compound & symmetry & functional & cell volume per atom [Å³/atom] & measured \\
\hline
tetragonal Ba$_2$CaSi$_2$O$_7$ & P$\bar{4}$2$_1$m & r²SCAN & 17 & - \\
trigonal K$_2$Pb$_2$BiSb & P3m1 & r²SCAN & 39 & - \\
monoclinic CeTi$_2$O$_6$ & C2/c & r²SCAN & 12 & volume 12.28 Å³/atom (diffraction) \\
Rb2NaScSb2 & P-4m2 & r²SCAN & 36 & - \\
monoclinic lithium nitridoferrate(III) & Cm & r²SCAN & 9 & - \\
rhombohedral erbium(III) chloride & R32 & vdW-DF3-opt2 & 28 & - \\
tetragonal dithallium tritelluride & I4$_1$md & r²SCAN & 44 & Tl2Te3 (Cc): volume 32.91 Å³/atom (diffraction) \\
rocksalt silver monoxide & - & GGA-PBE & 13 & AgO (C2/c): volume 13.33 Å³/atom (diffraction) \\
rhombohedral PbMgF$_6$ & R$\bar{3}$ & r2SCAN+U & 14 & volume 13.88 Å³/atom (diffraction) \\
tetragonal Rb$_2$TcI$_6$ & I4/m & r2SCAN+rVV10 & 39 & - \\
YFeO3 & Pnma & r2SCAN+rVV10 & 12 & volume 11.19 Å³/atom (diffraction) \\
tetragonal ThRu$_2$Si$_2$ & I4/mmm & GGA-PBE & 17 & - \\
RbLiAu2S2 & Cmme & r2SCAN+rVV10 & 23 & - \\
monoclinic KMgCoH$_6$ & C2/m & GGA-PBE & 14 & - \\
GdNi5H3 & P31m & r²SCAN & 10 & - \\
orthorhombic CuAlSnS$_4$ & Cmcm & r²SCAN & 20 & - \\
trigonal AgYTe$_2$ & P3m1 & r²SCAN & 32 & - \\
tetragonal lanthanum oxide fluoride & P4$_2$/mmc & HSE & 16 & LaOF (R-3m): volume 15.96 Å³/atom (diffraction) \\
tetragonal TiMoBr$_6$ & P4$_2$/m & r2SCAN+U+rVV10 & 30 & - \\
cubic Li$_3$ScBi$_2$ & Pn$\bar{3}$m & r2SCAN+rVV10 & 25 & - \\
orthorhombic Ba$_2$InGaO$_5$ & Imma & r²SCAN & 16 & - \\
orthorhombic niobium dioxide fluoride & Amm2 & r2SCAN+D4 & 15 & - \\
orthorhombic Th$_2$AsON & Cmmm & r²SCAN & 20 & - \\
cubic IrPTe & P2$_1$3 & r²SCAN & 19 & - \\